Calculations on cubic Pb2MgTeO6 with DFT (PBE) yield a theoretical band gap of 2.29 eV.
Calculations on monoclinic Cs2BaEuI6 in P2_1/c, no. 14 with DFT (PBE) yield a volume of 53.7 Å³ per atom.
With DFT (r2SCAN), we obtain for K2Eu2Ti3O10 in I4/mmm an energy of formation of -3.08 eV per atom.
Calculations on cubic CsSrCl3 in Pm-3m with r2SCAN+rVV10 yield a density of 3.05 g/cm³, an energy above competing phases of 36 meV/atom and a cohesive energy of 4.01 eV/atom.
With hybrid DFT (HSE06), we obtain for Li2LuScTe4 in P-3m1 a theoretical band gap of 1.37 eV.
Calculations on hexagonal Lu3Cd in P6_3/mmc, no. 194 with DFT (r2SCAN) yield a largest atomic moment of 0.11 μB, a magnetisation of 0.06 T, a size of the spin polarisation at Fermi level of 45 % and a lead of parallel spins over the best other order of 1.3 meV per magnetic atom.
With DFT (r2SCAN), we obtain for hexagonal Ni3Os5 in P-6m2, no. 187 a density of 18.17 g/cm³, an energy above competing phases of 151 meV/atom, a cohesive energy of 6.67 eV/atom and a states at Fermi level of 0.73 per eV per atom.
Calculations on rhombohedral Ra2BiTaO6 in R-3, no. 148 with DFT (r2SCAN) yield an electronic permittivity by r2SCAN of 5.16.
With r2SCAN+rVV10, we obtain for tetragonal K2TcOCl4 in P4/mmm, no. 123 a volume of 24.0 Å³ per atom.
Calculations on Fe(OH)2F in Cc with DFT (r2SCAN) yield a largest atomic moment of 3.88 μB, a magnetisation of 0.00 T and a lead of parallel spins over the best other order of -225 meV per magnetic atom.
With DFT (PBE), we obtain for orthorhombic GdIr2B2 in Fddd, no. 70 a largest atomic moment of 6.91 μB, a magnetisation of 0.00 T, a size of the spin polarisation at Fermi level of 0.0 % and a lead of parallel spins over the best other order of -1 meV per magnetic atom.
Calculations on FeVO(PO4) in C2/c with r2SCAN+U yield a largest atomic moment of 3.50 μB.
Calculations on TlBeF3 in Pnma with DFT (PBE) yield an energy of formation of -2.71 eV per atom.
With r2SCAN+rVV10, we obtain for orthorhombic LiV2I6 in Fdd2, no. 43 a volume of 32.2 Å³ per atom.
Calculations on rhombohedral Li2AuCl3 in R-3m, no. 166 with r2SCAN+rVV10 yield an energy of formation of -1.50 eV per atom.
Calculations on rhombohedral Y2Te3 in R-3m, no. 166 with r2SCAN+rVV10 yield a density of 5.39 g/cm³, an energy above competing phases of 74 meV/atom and a cohesive energy of 4.85 eV/atom.
With r2SCAN+U, we obtain for triclinic V2F5 in P-1, no. 2 an energy of formation of -3.09 eV per atom.
With r2SCAN+rVV10, we obtain for orthorhombic TlH2SI in Pmma, no. 51 a density of 4.24 g/cm³, an energy above competing phases of 58 meV/atom and a cohesive energy of 2.65 eV/atom.
Calculations on tetragonal KMnZnAs2 in I-4m2, no. 119 with DFT (r2SCAN) yield an energy of formation of -0.55 eV per atom.
With DFT (r2SCAN), we obtain for Sr2CaSnSe4 in P4/mmm an energy of formation of -1.85 eV per atom.
Calculations on trigonal SrCaZn4N4 in P-3m1, no. 164 with DFT (r2SCAN) yield an energy of formation of -0.48 eV per atom.
Calculations on tetragonal CeIr2Ge2 in P4/nmm, no. 129 with DFT (r2SCAN) yield a volume of 18.2 Å³ per atom. In the lab, it shows a volume of 18.14 Å³/atom (diffraction).
With DFT (r2SCAN), we obtain for cubic Fr4BaU3O12 in Im-3, no. 204 a density of 8.42 g/cm³ and an energy above competing phases of 55 meV/atom.
Calculations on tetragonal ZrF4 in I4/mmm, no. 139 with DFT (r2SCAN) yield a net moment of 0.00 μB per atom.